Simulation summary

crystal	space group	functional	mean atomic volume [Å³/atom]	measured
zinc-blende InSb	F-43m	PET-OMat-S (machine-learned potential)	36.5	volume 33.85 Å³/atom (diffraction)
GaIn₂SnTi₁₂	P6̄m2	DFT-PBEsol	17.0	-
O₆PbSrTi₂	P4/mmm	DFT-PBE	12.3	-
B₄CoFe₃	Imm2	DFT-PBEsol	7.8	-